{"compound": "Sr2Ag4In3Al", "space_group": "No. 115", "method": "r2SCAN meta-GGA", "cell length a [Å]": 4.610, "lattice parameter c [Å]": 11.56}
{"compound": "CaMg5La2", "space_group": "I4/mmm", "method": "r2SCAN meta-GGA", "cell length a [Å]": 5.136, "lattice parameter c [Å]": 17.50, "crystal density [g/cm3]": 3.162, "mean nearest-neighbour (NN) spacing [Å]": 3.285, "shortest interatomic distance [Å]": 3.254}
{"compound": "Zr2Pd2Cu2GaAl", "space_group": "No. 115", "system": "indium on the palladium site, In doping level: 12.5%", "method": "r2SCAN meta-GGA", "cell length a [Å]": 4.488, "lattice parameter c [Å]": 6.363, "avg. dopant–NN distance (8 neighbors) [Å]": 2.872, "atomic volume change ΔΩ/Ω_0 [%]": 1.710}
{"compound": "Hf3ZrNb2N6", "space_group": "No. 187", "method": "r2SCAN meta-GGA", "cell length a [Å]": 3.084, "lattice parameter c [Å]": 16.52}
{"compound": "WP2", "space_group": "C2/m", "system": "Bi substituting for W, 1 in 12", "method": "r2SCAN meta-GGA", "cell length a [Å]": 8.611, "lattice parameter b [Å]": 3.299, "lattice parameter c [Å]": 7.445, "avg. dopant–NN distance (11 neighbors) [Å]": 2.946, "atomic volume change ΔΩ/Ω_0 [%]": 4.349}
{"compound": "Hf2TaS3Se3", "space_group": "No. 156", "method": "r²SCAN+D3(BJ)", "cell length a [Å]": 3.604, "lattice parameter c [Å]": 18.16}
{"compound": "CoPd4Al5", "space_group": "No. 123", "method": "DFT (PBEsol)", "cell length a [Å]": 2.957, "lattice parameter c [Å]": 15.48, "crystal density [g/cm3]": 7.601, "mean nearest-neighbour (NN) spacing [Å]": 2.587, "shortest interatomic distance [Å]": 2.490}
{"compound": "Al6PAs5", "space_group": "No. 8", "method": "DFT (PBEsol)", "cell length a [Å]": 6.913, "lattice parameter b [Å]": 11.97, "lattice parameter c [Å]": 6.913}
{"compound": "inverse Heusler Mn2CoAl", "expt.": "a = 5.839 Å (inverse Heusler, arc-melted)", "method": "DFT (PBEsol)", "remark": "doubtful", "cell length a [Å]": 5.646}
{"compound": "Gd2O3", "space_group": "Ia-3", "system": "Zr substituting for Gd (site 1 of 2), 1 in 16", "method": "DFT (PBEsol)", "cell length a [Å]": 10.69, "avg. dopant–NN distance (6 neighbors) [Å]": 2.130, "atomic volume change ΔΩ/Ω_0 [%]": -0.961}
{"compound": "CsRbHgTe", "space_group": "No. 93", "method": "HSE06 hybrid DFT", "cell length a [Å]": 8.887, "lattice parameter c [Å]": 8.923, "crystal density [g/cm3]": 5.152, "mean nearest-neighbour (NN) spacing [Å]": 3.796, "average nearest-neighbor distance around Rb (CN = 8) [Å]": 3.799}
{"compound": "GeS2", "space_group": "No. 137", "system": "zinc on the germanium site, substituted fraction x = 1/8", "method": "r²SCAN+D3(BJ)", "cell length a [Å]": 3.455, "lattice parameter c [Å]": 11.07, "avg. dopant–NN distance (4 neighbors) [Å]": 2.287, "atomic volume change ΔΩ/Ω_0 [%]": -0.678}
{"compound": "Sn3SSe5", "space_group": "No. 157", "method": "r²SCAN+D3(BJ)", "cell length a [Å]": 6.577, "lattice parameter c [Å]": 6.187, "crystal density [g/cm3]": 5.610, "mean nearest-neighbour (NN) spacing [Å]": 2.655, "average nearest-neighbor distance around Sn (CN = 6) [Å]": 2.689}
{"compound": "Co5Pd", "space_group": "No. 123", "method": "DFT (PBEsol)", "cell length a [Å]": 2.542, "lattice parameter c [Å]": 10.39}
{"compound": "Mg2TiIr5B2", "space_group": "P4/mbm", "method": "r2SCAN meta-GGA", "cell length a [Å]": 9.461, "lattice parameter c [Å]": 2.945}
{"compound": "PbO", "space_group": "No. 19", "expt.": "PbO (red, tetragonal (litharge), P4/nmm): density 9.35 g/cm³ (303 K, X-ray)", "method": "HSE06 hybrid DFT", "cell length a [Å]": 5.309, "lattice parameter b [Å]": 5.641, "lattice parameter c [Å]": 11.06, "crystal density [g/cm3]": 8.951, "mean nearest-neighbour (NN) spacing [Å]": 2.207, "shortest interatomic distance [Å]": 2.205}
{"compound": "monoclinic CaGe2O5", "system": "silicon on the germanium site (6-fold site), substituted fraction x = 1/8", "method": "r2SCAN meta-GGA", "cell length a [Å]": 6.524, "lattice parameter b [Å]": 8.732, "lattice parameter c [Å]": 6.835, "avg. dopant–NN distance (6 neighbors) [Å]": 1.807, "atomic volume change ΔΩ/Ω_0 [%]": -1.851}
{"compound": "LaNiN", "space_group": "No. 131", "system": "oxygen on the nitrogen site, substituted fraction x = 1/8", "method": "r2SCAN meta-GGA", "cell length a [Å]": 3.694, "lattice parameter c [Å]": 7.233, "avg. dopant–NN distance (2 neighbors) [Å]": 1.891, "atomic volume change ΔΩ/Ω_0 [%]": 0.042}
{"compound": "Ca4BiTe2Br", "space_group": "No. 139", "method": "HSE06 hybrid DFT", "cell length a [Å]": 6.343, "lattice parameter c [Å]": 12.89, "crystal density [g/cm3]": 4.508, "mean nearest-neighbour (NN) spacing [Å]": 3.146, "shortest interatomic distance [Å]": 3.101}
{"compound": "alpha-FeSi2", "system": "platinum on the silicon site, substituted fraction x = 1/16", "method": "r2SCAN meta-GGA", "cell length a [Å]": 2.680, "lattice parameter c [Å]": 5.194, "avg. dopant–NN distance (5 neighbors) [Å]": 2.514, "atomic volume change ΔΩ/Ω_0 [%]": 1.740}
{"compound": "Ga3AlP2As2", "space_group": "No. 6", "method": "HSE06 hybrid DFT", "cell length a [Å]": 6.461, "lattice parameter b [Å]": 3.925, "lattice parameter c [Å]": 6.799, "crystal density [g/cm3]": 4.314, "mean nearest-neighbour (NN) spacing [Å]": 2.387, "average nearest-neighbor distance around As (CN = 4) [Å]": 2.441}
{"compound": "chalcopyrite CdSiAs2", "space_group": "No. 122", "system": "bismuth on the cadmium site, substituted fraction x = 1/8", "method": "r2SCAN meta-GGA", "cell length a [Å]": 6.029, "lattice parameter c [Å]": 10.77, "avg. dopant–NN distance (4 neighbors) [Å]": 2.833, "atomic volume change ΔΩ/Ω_0 [%]": 2.086}
{"compound": "hexagonal LaH3O3", "space_group": "P63/m", "expt.": "a = 6.547, c = 3.854 Å (X-ray diffraction)", "method": "r2SCAN meta-GGA", "cell length a [Å]": 6.552, "lattice parameter c [Å]": 3.840}
{"compound": "alpha-V2O5", "expt.": "a = 3.571, b = 11.544, c = 4.383 Å (diffraction, on the paper's own axes)", "method": "DFT (PBEsol)", "cell length a [Å]": 3.537, "lattice parameter b [Å]": 11.51, "lattice parameter c [Å]": 4.369}